Compound, Space group, Case, Method, Remark, Result, lab value
spinel FeCr2S4, Fd-3m, -, revPBE+D3, D3 may have made this false, local spin moment on Fe 2.91 μ_B; local spin moment on Cr 2.58 μ_B, "ordered moment 4.2 μB (powder, for Fe, neutron diffraction), ordered moment 2.9 μB (for Cr, at 4.2 K, by neutron diffraction, on a powder)"
X2 phase Y2SiO5, -, single point on the r2SCAN geometry, "r2SCAN with independent particles and r2SCAN's gap, at long wavelengths", -, refractive index (RI) 1.83; Δn 0.0262, "refractive index 1.8 (monoclinic C, single crystal)"
helvite (Be3Mn4Si3O12S), -, -, DFT (PBE), -, lattice parameter a 8.307 Å, a = 8.291 Å (helvite)
yellow-phase CsSnI3, "Pnma, no. 62", at the r2SCAN+rVV10 geometry, r2SCANh, -, computed smallest direct gap 2.87 eV, -
θ-CuAl2, I4/mcm, -, r2SCAN0, -, V/N 14 A^3/atom, volume 14.96 Å³/atom (diffraction)
HoIr, Pm-3m, -, B3LYP, 4f moments left out, local spin moment on Ir 0.28 μ_B, -
B1 KH, -, -, HSE06 hybrid DFT, -, computed smallest direct gap 4.49 eV, -
Be4Si2O7(OH)2, Cmc21, -, RPBE, -, lattice parameter a 8.888 Å; b 15.697 Å; unit-cell edge length c 4.668 Å, "a = 8.713, b = 15.268, c = 4.568 Å (diffraction, on the paper's own axes)"